{"formula": "V5Ge3B", "sg": "P63/mcm", "case": "no spin", "xc": "DFT (r2SCAN)", "calculated density [g/cm3]": 7.09, "cohesive energy of the solid [eV per atom]": 5.08, "total density of states (TDOS) at E_F [per eV per atom]": 0.631}
{"formula": "cubic BaZrO3", "sg": "Pm-3m, #221", "xc": "DFT (r2SCAN)", "formation energy [eV per atom]": -3.6, "experiment": "formation enthalpy -1779.5 kJ/mol (298 K)"}
{"formula": "Hf3Te4", "sg": "P63/m", "xc": "r²SCAN+rVV10", "atomic volume [A^3/atom]": 29}
{"formula": "Y3ZnN", "sg": "Pm-3m", "xc": "DFT (r2SCAN)", "modulus of rigidity [GPa]": 66, "Young's modulus [GPa]": 159}
{"formula": "In17Al18SnP36", "sg": "Pm", "xc": "r²SCANh", "atomic volume [A^3/atom]": 23}
{"formula": "rhombohedral Sr7ZrSi6O21", "sg": "R-3, #148", "xc": "an estimate of Ce³⁺'s light (PBEsol ΔSCF and a learned potential's force constants)", "Ce(III) luminescence Stokes shift (est.) [eV]": 0.44, "estimated spectral width of each of the two luminescence bands of trivalent cerium at 300 K [meV]": 261}
{"formula": "monoclinic Ag2GaTe3", "sg": "Cc, #9", "case": "(111) facet", "xc": "r²SCAN+rVV10", "surface energy per unit area [J/m^2]": 0.4}
{"formula": "bismutocolumbite (BiNbO4)", "xc": "r²SCAN+rVV10", "modulus of rigidity [GPa]": 35, "Young's modulus [GPa]": 94}
{"formula": "ZnInAsTe", "sg": "Pca21", "xc": "DFT (r2SCAN)", "formation energy [eV per atom]": -0.5}
{"formula": "Lu11HfSb3SiO28", "sg": "C2/m", "case": "(100) surface", "xc": "DFT (r2SCAN)", "surface energy per unit area [J/m^2]": 1.3}
{"formula": "triclinic Sr16Cu7MnO28", "sg": "P1, #1", "xc": "r²SCAN+U", "modulus of rigidity [GPa]": 59, "Young's modulus [GPa]": 149}
{"formula": "tetragonal Y7V8TcO32", "sg": "I-4, #82", "xc": "DFT (r2SCAN)", "calculated density [g/cm3]": 4.86, "decomposition energy ΔE_d (compound minus competing phases) [meV/atom]": 72, "cohesive energy of the solid [eV per atom]": 6.48}
{"formula": "monoclinic Sc2Ge2O7", "sg": "P2_1/m, #11", "case": "(101) facet", "xc": "r²SCAN+rVV10", "surface energy per unit area [J/m^2]": 1.1}
{"formula": "orthorhombic MnTi2O4", "sg": "Pnnm, #58", "xc": "DFT (r2SCAN)", "atomic volume [A^3/atom]": 11}
{"formula": "orthorhombic LuMnRu", "sg": "Imma, #74", "xc": "DFT (r2SCAN)", "formation energy [eV per atom]": -0.4}
{"formula": "monoclinic Ga3Nb12SbO36", "sg": "Cm, #8", "xc": "r²SCANh", "magnetic moment [Bohr magnetons per atom]": 0.0}
{"formula": "monoclinic Mg5CdS6", "sg": "C2/m, #12", "xc": "DFT (r2SCAN)", "elongation ratio of the Wulff shape": 1, "flatness of the equilibrium crystal habit": 1, "largest {hkl} Wulff area fraction [%]": 67, "area-weighted mean surface energy from the Wulff construction [J/m^2]": 0.466, "E_form (5 nm NP) [eV per atom]": -1.428, "equilibrium crystal shape (ECS) sphericity Ψ": 0.81}
{"formula": "Ba3GaN", "sg": "Pnma", "xc": "DFT (r2SCAN)", "calculated density [g/cm3]": 4.93, "cohesive energy of the solid [eV per atom]": 3.18, "total density of states (TDOS) at E_F [per eV per atom]": 0.385}
{"formula": "orthorhombic ScGaN2", "sg": "Pmc2_1, #26", "case": "(110) facet", "xc": "G₀W₀@r²SCAN, with the vacuum from r²SCAN", "EA (G0W0, most stable surface) [eV]": 1.86, "IP (G0W0, most stable surface) [eV]": 5.60}
{"formula": "monoclinic Ba3Bi2(PO4)4", "sg": "C2/c, #15", "xc": "hybrid DFT (HSE06)", "theoretical minimum direct band gap [eV]": 5.60, "theoretical E_gap with SO coupling [eV]": 4.83, "calculated density [g/cm3]": 5.35, "decomposition energy ΔE_d (compound minus competing phases) [meV/atom]": -13}
{"formula": "rhombohedral Fe3Ga2", "sg": "R-3m, #166", "xc": "DFT (r2SCAN)", "formation energy [eV per atom]": -0.1}
{"formula": "monoclinic HfGe2O6", "sg": "C2/c, #15", "xc": "hybrid DFT (HSE06)", "electron Fermi-surface complexity factor calculated with the HSE06 hybrid functional": 1, "HSE06 conduction-band effective mass in the light-mass direction [m_e]": 0.43, "m_e* (HSE06, heaviest direction) [m_e]": 0.84, "minimum same-k energy spacing from the lowest conduction band to the next near the conduction band minimum in HSE06 [eV]": 1.59, "assured HSE06 conduction-band complexity factor": 1, "assured electron density-of-states effective mass (HSE06) [m_e]": 0.55}
{"formula": "cubic LaPd3O4", "sg": "Pm-3n, #223", "case": "(211) facet", "xc": "DFT (r2SCAN)", "surface energy per unit area [J/m^2]": 1.1}
{"formula": "Zr2TaC2", "sg": "Pmmm", "xc": "DFT (r2SCAN)", "magnetic moment [Bohr magnetons per atom]": 0.0}